compound; symmetry; experiment; functional; result
Ca4Ni3O10; P21/c; -; HSE06; computed least direct gap 2.36 eV
chalcopyrite As₂CdGe; -; band gap 0.53 eV, density 5.6 g/cm³ (chalcopyrite, pycnometric); HSEsol; "computed least direct gap 0.54 eV; density 5.67 g/cm³; energy above competing phases -22 meV/atom"